First-principles data

## PtRu in R-3m, on the lattice of PtCu
r²SCAN results
e-ph resistivity at 300 K (I ∥ ab): 9.760 uOhm cm
300 K lattice-scattering resistivity along c: 7.823 uOhm cm
λe-ph: 0.609
mean free path of electrons at 300 K: 5.024 nm

## AlZr4InC2 in P-6m2, on the lattice of MgZr4InC2
PBEsol results
e-ph resistivity at 300 K (I ∥ ab): 13.77 uOhm cm
300 K lattice-scattering resistivity along c: 86.71 uOhm cm
λe-ph: 0.206
mean free path of electrons at 300 K: 12.18 nm

## MgPd5 in P-62m, hexagonal
r²SCAN results
e-ph resistivity at 300 K (I ∥ ab): 20.10 uOhm cm
300 K lattice-scattering resistivity along c: 24.50 uOhm cm
λe-ph: 0.246
mean free path of electrons at 300 K: 8.174 nm

## Zn2MoTa3C2 in P3m1, trigonal
r²SCAN results
e-ph resistivity at 300 K (I ∥ ab): 37.27 uOhm cm
300 K lattice-scattering resistivity along c: 64.75 uOhm cm
λe-ph: 0.307
mean free path of electrons at 300 K: 6.732 nm

## ordered Hf0.5Zr0.5Cu in P4mm, tetragonal, constrained to the HfZrAg2 lattice
r²SCAN results
e-ph resistivity at 300 K (I ∥ ab): 28.92 uOhm cm
300 K lattice-scattering resistivity along c: 52.67 uOhm cm
λe-ph: 0.491
mean free path of electrons at 300 K: 4.127 nm

## ordered ScTe0.5S0.5 in P63/mmc, hexagonal, -3.6% equibiaxial strain in (0001)
r²SCAN results
e-ph resistivity at 300 K (I ∥ ab): 20.01 uOhm cm
300 K lattice-scattering resistivity along c: 33.92 uOhm cm
λe-ph: 0.127
mean free path of electrons at 300 K: 17.18 nm

## Ga3AgLa2 in P3m1, trigonal
PBEsol results
remark: doubtful
e-ph resistivity at 300 K (I ∥ ab): 63.45 uOhm cm
300 K lattice-scattering resistivity along c: 201.4 uOhm cm
λe-ph: 0.202
mean free path of electrons at 300 K: 9.535 nm

## NbVRuC in P-3m1
r²SCAN results
e-ph resistivity at 300 K (I ∥ ab): 49.84 uOhm cm
300 K lattice-scattering resistivity along c: 97.68 uOhm cm
λe-ph: 1.095
mean free path of electrons at 300 K: 1.732 nm

## W3Ta2Zr in P4/mmm, tetragonal
r²SCAN results
e-ph resistivity at 300 K (I ∥ ab): 11.95 uOhm cm
300 K lattice-scattering resistivity along c: 29.16 uOhm cm
λe-ph: 0.656
mean free path of electrons at 300 K: 5.209 nm

## vanadium digermanide in I4/mmm, tetragonal
r²SCAN results
e-ph resistivity at 300 K (I ∥ ab): 12.60 uOhm cm
300 K lattice-scattering resistivity along c: 17.85 uOhm cm
λe-ph: 0.256
mean free path of electrons at 300 K: 9.514 nm

## hexagonal vanadium diboride
r²SCAN results
e-ph resistivity at 300 K (I ∥ ab): 9.181 uOhm cm
300 K lattice-scattering resistivity along c: 6.423 uOhm cm
λe-ph: 0.314
mean free path of electrons at 300 K: 9.533 nm
observed: resistivity 13 μΩ cm (295 K, handbook value), resistivity 23 μΩ cm (AlB2 type)

## SnAlHf4C2 in P-6m2, hexagonal
r²SCAN results
e-ph resistivity at 300 K (I ∥ ab): 14.15 uOhm cm
300 K lattice-scattering resistivity along c: 29.09 uOhm cm
λe-ph: 0.275
mean free path of electrons at 300 K: 11.19 nm

## La3SeS2 in P-3m1, trigonal
r²SCAN results
e-ph resistivity at 300 K (I ∥ ab): 25.71 uOhm cm
300 K lattice-scattering resistivity along c: 24.57 uOhm cm
λe-ph: 0.427
mean free path of electrons at 300 K: 5.932 nm

## LaScZn4 in P6/mmm
r²SCAN results
e-ph resistivity at 300 K (I ∥ ab): 44.57 uOhm cm
300 K lattice-scattering resistivity along c: 66.63 uOhm cm
λe-ph: 0.532
mean free path of electrons at 300 K: 4.141 nm

## InBa2O4 in I4/mmm, tetragonal
r²SCAN results
remark: doubtful
e-ph resistivity at 300 K (I ∥ ab): 63.80 uOhm cm
300 K lattice-scattering resistivity along c: 215.9 uOhm cm
λe-ph: 0.268
mean free path of electrons at 300 K: 3.438 nm

## Ir2RuW in I4/mmm, tetragonal
r²SCAN results
e-ph resistivity at 300 K (I ∥ ab): 19.23 uOhm cm
300 K lattice-scattering resistivity along c: 13.76 uOhm cm
λe-ph: 0.520
mean free path of electrons at 300 K: 6.657 nm